Simulation summary

Task: estimate the DFT-PBEsol result for K3LuNb2O8 (P-3m1, no. 164) (remark: without LO-TO splitting).
Answer: highest-frequency Γ mode without LO–TO splitting 885 cm^-1

Task: estimate the DFT-r2SCAN result for infinite-layer CaFeO2 (P4/mmm, no. 123) (in the unit cell of CaCuO2).
Answer: density of states within about 0.2 eV of the Fermi energy 0.308 states/eV per atom, Fermi velocity averaged over the Fermi surface 3.862 10⁵ m/s, spin polarization near EF -65.92 % and maximum spin magnetic moment on a single atom 3.184 μ_B

Task: estimate the rVV10 result for PtTiNb2S8 (P3m1) (+1.2% biaxial strain in the (0001) plane) (remark: without LO-TO splitting).
Answer: highest-frequency Γ mode without LO–TO splitting 365 cm^-1

Task: estimate the DFT-r2SCAN result for TiAsH (F-43m, no. 216).
Answer: density of states within about 0.2 eV of the Fermi energy 0.704 states/eV per atom and Fermi velocity averaged over the Fermi surface 2.151 10⁵ m/s

Q: What does DFT-PBEsol give for BaSrCuAg (F-43m, no. 216)?
A: The formation enthalpy is -0.04 eV atom⁻¹.

Q: What does DFT-HSE06 give for Pt (R-3m, no. 166) (remark: without LO-TO splitting)?
A: The highest-frequency Γ mode without LO–TO splitting is 155 cm^-1.

Task: estimate the optPBE-vdW result for NbAl2 (Pmmn).
Answer: volume per atom 17.3 Å³ per atom

Task: estimate the AM05 result for VWO2 (R-3m, no. 166).
Answer: density of states within about 0.2 eV of the Fermi energy 0.566 states/eV per atom and Fermi velocity averaged over the Fermi surface 3.653 10⁵ m/s

Task: estimate the PET-OMat-S (machine-learned potential) result for Zn2CuAl (Cmmm, no. 65) (remark: without LO-TO splitting).
Answer: highest-frequency Γ mode without LO–TO splitting 284 cm^-1

Q: What does LDA (VWN) give for RbCs2OCl (P4/mbm, no. 127)?
A: The average electron effective mass is 0.35 m_0.

Task: estimate the PET-MAD-S 1.6 (machine-learned potential) result for AgH3NI (P2_1/m, no. 11).
Answer: formation enthalpy -0.39 eV atom⁻¹

Task: estimate the DFT-PBEsol result for PtIn2 (Fm-3m) (+3% shear strain between [110] and [001]) (remark: without LO-TO splitting).
Answer: highest-frequency Γ mode without LO–TO splitting 143 cm^-1

Task: estimate the DFT-PBEsol result for ScAl5N6 (P-4m2, no. 115) (-1.6% equibiaxial strain in (110)) (remark: without LO-TO splitting).
Answer: highest-frequency Γ mode without LO–TO splitting 834 cm^-1

Q: What does DFT-PBEsol give for ordered Mg0.4Zn0.6Se0.8Te0.2 (Imm2, no. 44) (under 6 GPa pressure)?
A: The calculated Eg is 1.47 eV.

Task: estimate the DFT-r2SCAN result for TaNi2B2 (I4/mmm, no. 139).
Answer: formation enthalpy -0.55 eV atom⁻¹

Q: What does DFT-r2SCAN give for Mg2ZnCd3Se4Te2 (P1)?
A: The B0 is 48 GPa.

Q: What does vdW-DF3-opt1 give for ordered Mg0.75Hg0.25S (Cmmm, no. 65) (under +1.8% shear between [100] and [010])?
A: The energy relative to the unstrained structure is 0.787 meV atom⁻¹ and the tangential stress is 0.759 GPa.

Task: estimate the DFT-r2SCAN result for YNbN2 (P6_3/mmc, no. 194) (+3% equibiaxial strain in (0001)).
Answer: unit-cell edge length a 3.284 Å, lattice constant c 10.91 Å, density ρ 6.838 g/cc, average distance from each atom to its closest neighbor 2.317 Å, minimum distance from Nb to its nearest neighbors 2.298 Å and maximum distance from Nb to its first-shell neighbors 2.298 Å

Q: What does DFT-HSE06 give for Ag2Ru5 (I4/mmm)?
A: The formation enthalpy is 0.29 eV atom⁻¹.

Q: What does SevenNet-0+D3(BJ) (machine-learned potential) give for ordered ScAl0.25In0.75O3 (P-1, no. 2)?
A: The B0 is 159 GPa.

Task: estimate the DFT-r2SCAN result for Ba2Ni2In (R-3m, no. 166).
Answer: formation enthalpy -0.16 eV atom⁻¹

Q: What does PBEsol+D3(BJ) give for zinc-blende CdS (F-43m, no. 216) (remark: doubtful)?
A: The direction-averaged optical dielectric constant is 6.390 and the n∞ (orientational average) is 2.528.
In experiments on it, the electronic permittivity is 5.27 (zincblende) and the refractive index is 2.5 (hawleyite, at 589 nm).

Task: estimate the DFT (LDA) result for ScRh3 (P6_3/mmc, no. 194).
Answer: lowest Γ-point phonon frequency excluding acoustic modes (imaginary reported as negative) 106.2 cm^-1

Task: estimate the rVV10 result for NiGe (P4/nmm, no. 129) (-4.5% equibiaxial strain in (110)).
Answer: volume per atom 13.0 Å³ per atom
In experiments on unstrained NiGe (Pnma), the volume is 13.40 Å³/atom (diffraction).